DFT results

| Formula | Space group | observed | Theory | Cell volume per atom [Å3/atom] |
|---|---|---|---|---|
| β-cadmium diphosphide | - | volume = 23.04 Å³/atom (diffraction) | r2SCAN0 | 23.1 |
| BST50 (BaSrTi₂O₆) | Fm3̄m | - | DFT-PBEsol | 12.2 |
| elpasolite cesium silver indium chloride | - | volume = 28.68 Å³/atom (213 K, diffraction) | BEEF-vdW | 31.6 |
| C15 GdFe2 | Fd-3m | - | B3LYP | 17.7 |
| Ba₄Ge₃S₉Cl₂ | P6₃ | volume = 27.96 Å³/atom (293 K, diffraction) | revPBE+D3 | 27.4 |
| B2 RuTi | Pm3̄m | volume = 14.42 Å³/atom (diffraction) | DFT-PBE | 14.6 |
| tetravanadium heptoxide (V₄O₇) | P1̄ | volume = 10.04 Å³/atom (diffraction) | PBE+U | 10.5 |
| AlTa₄C₃ | P6₃/mmc | volume = 12.64 Å³/atom (293 K, diffraction) | r2SCANh | 12.6 |
| A-type lanthana | - | La2O3 (Ia-3): volume = 18.62 Å³/atom (diffraction) | revTPSS | 16.3 |
| pyrite-type silicon diarsenide | Pa3̄ | volume = 18.21 Å³/atom (diffraction) | vdW-DF-cx | 18.4 |
| hexagonal perovskite Ta₄Ba₅O₁₅ | - | volume = 14.29 Å³/atom (298 K, diffraction) | HSEsol | 13.9 |
| D022 Ni₃V | I4/mmm | volume = 11.14 Å³/atom (diffraction) | DFT-r2SCAN | 10.9 |
| B2 RuZr | - | volume = 17.16 Å³/atom (diffraction) | RPBE | 17.8 |
| mercury(II) fluoride (HgF₂) | Fm3̄m | volume = 14.17 Å³/atom (diffraction) | DFT-PBE | 15.0 |
| VPbO₃Cl | Pnma | - | DFT-HSE06 | 17.2 |
| α-As2Te3 | C2/m | volume = 28.35 Å³/atom (300 K, diffraction) | DFT-PBEsol | 27.6 |
| chalcopyrite AGSe | - | volume = 24.42 Å³/atom (diffraction) | vdW-DF2 | 28.3 |
| spinel Mn ferrite | Fd3̄m | volume = 10.96 Å³/atom (diffraction) | revPBE | 11.1 |
| Rh2O3 | R-3c | - | PBE+D3 | 10.7 |
| fcc copper | - | volume = 11.81 Å³/atom (diffraction) | r2SCAN+rVV10 | 11.3 |
| B33 ZrNi | Cmcm | volume = 16.65 Å³/atom (diffraction) | rVV10 | 17.1 |
| cobalt disulfide (CoS₂) | Pa3̄ | volume = 14.16 Å³/atom (295 K, diffraction) | optB86b-vdW | 13.7 |
| B4 zinc(II) oxide | - | volume = 11.90 Å³/atom (293 K, diffraction) | revPBE+D3 | 12.1 |
| antifluorite Mg2Ge | Fm-3m | - | OFR2 | 21.0 |
| zincblende beryllium telluride | - | - | rVV10 | 23.1 |
| Cs2AgBiCl6 double perovskite | Fm-3m | volume = 31.43 Å³/atom (293 K, diffraction) | B3LYP | 34.1 |
| cubic dysprosia | - | volume = 15.01 Å³/atom (diffraction) | LAK | 15.2 |
| OsO4 | C2/c | OsO4 (C2): volume = 16.43 Å³/atom (diffraction) | vdW-DF3-opt2 | 15.6 |
| bismuthinite (bismuth(III) sulfide) | Pnma | volume = 25.36 Å³/atom (diffraction) | SCAN | 25.7 |
| Zr₅Ge₃ | P6₃/mcm | - | OFR2 | 19.6 |
| Heusler LiPd2Ge | Fm-3m | - | r2SCAN0 | 13.4 |
| Heusler TiRu₂Si | - | - | vdW-DF-cx | 13.2 |